Calculated properties

Crystal, Symmetry, Functional, Remark, Result, expt.
B2Na2O6Si, R-3m, HSE06, -, computed smallest direct gap 4.97 eV, -
Li2TiO3, Immm, DD-r2SCANH, -, computed E_g 4.3 eV, -
ordered Y2NiGe1.5Si1.5, P6/mmm, r2SCAN, -, magnetic moment per atom 0.0 μB per atom, -
cesium dichloroiodide (CsICl2), Pbcn, r2SCAN+rVV10, -, formation energy from the elements -1.4 eV/atom, "CsICl2 (R-3m): formation enthalpy -511 kJ/mol (powder, reaction calorimetry with aqueous silver nitrate)"
chalcopyrite copper gallium sulfide, -, r2SCAN, -, ρ 4.41 g/cm³; energy above the convex hull of competing phases -68 meV per atom; E_coh 3.87 eV/atom, density 4.29 g/cm³ (chalcopyrite)
LiN2Sr, Pnma, r2SCAN, the magnetic order is undecided, maximum magnetic moment on an individual atom 0.24 μB; magnetic polarization J 0.20 T; Fermi-level spin polarization magnitude 50 %; energy change from FM to the most stable non-FM ordering 0.0 meV per magnetic atom, -
barium sulfate (BaSO4), I4/mmm, HSE06, -, computed E_g 5.5 eV, -
BrHgNaO, Pmma, PBE, -, ρ 5.33 g/cm³; energy above the convex hull of competing phases -18 meV per atom; E_coh 2.41 eV/atom, -
perovskite strontium hafnium sulfide, -, r2SCAN, -, rigidity modulus 43 GPa; modulus of elasticity 110 GPa, -
LiReO4, Cmcm, r2SCAN+rVV10, -, formation energy from the elements -2.0 eV/atom, LiReO4 (phase not stated): formation enthalpy -1060.4 kJ/mol (298.15 K)
AgF4Lu, P-1, HSE06, -, computed smallest direct gap 4.53 eV; ρ 7.76 g/cm³, -
RbTl2I3, Fmmm, PBE, -, ρ 3.28 g/cm³; energy above the convex hull of competing phases 47 meV per atom; E_coh 2.37 eV/atom, -
AgAl3Te5, Cm, HSE06, -, magnetic moment per atom 0.0 μB per atom, -
MnTeO3, P63mc, r2SCAN+U, -, magnetic moment per atom 0.0 μB per atom, -
AsKMn3S2, Immm, r2SCAN, -, mean atomic volume 24 Å3/atom, -
KPF6, Cmc21, r2SCAN, -, mean atomic volume 15 Å3/atom, KPF6 (Pa-3): volume 14.32 Å³/atom (diffraction)
Na3As-type lithium phosphide, -, PBE, -, mean atomic volume 15 Å3/atom, "volume 14.63 Å³/atom (167 K, diffraction)"
Cl2CrF4Fe, P42nm, r2SCAN+U, -, mean atomic volume 15 Å3/atom, -
HgMgSnSr, F-43m, r2SCAN, -, mean atomic volume 27 Å3/atom, -
CrSiTa, Pnma, r2SCAN, -, formation energy from the elements -0.5 eV/atom, -
Mg3Cr3V2S8, C2, r2SCAN, -, computed smallest direct gap 0.25 eV, -
KAgS, P63/mmc, HSEsol, -, magnetic moment per atom 0.0 μB per atom, -
MnReCl6, P312, r2SCAN with spin-orbit coupling in second variation, -, K (r2SCAN) 0.36 MJ/m³; E_MAE/magnetic atom (r2SCAN) 0.238 meV; orbital contribution μ_L to the moment of the most magnetic atom in r²SCAN -0.001 μB, -
Al2BiLaO6, Imm2, HSE06, -, magnetic moment per atom 0.0 μB per atom, -
FeCr2O7, C2, PBE+U, -, magnetic moment per atom 0.0 μB per atom, -
Hg3MnSe4, P-43m, r2SCAN, -, magnetic moment per atom 0.0 μB per atom, -
I2NaTl, I4/mcm, HSE06 with spin-orbit coupling, -, computed E_g 2.0 eV, -
MnS6Ti3, R-3, r2SCAN+rVV10, -, ρ 3.62 g/cm³; energy above the convex hull of competing phases -5 meV per atom; E_coh 5.20 eV/atom; density of states at the Fermi energy 0.42 per eV per atom, -
Cu2GaSe4Tl, I-42m, HSE06, -, computed E_g 0.3 eV, -
CoCu4O5, C2/c, r2SCAN+U, -, maximum magnetic moment on an individual atom 2.49 μB; magnetic polarization J 0.00 T; energy change from FM to the most stable non-FM ordering -1.9 meV per magnetic atom, -
AgBr3Rb, I4/mmm, HSEsol, -, mean atomic volume 30 Å3/atom, -
O8Pt3Zn2, R-3m, PBE, -, magnetic moment per atom 0.0 μB per atom, -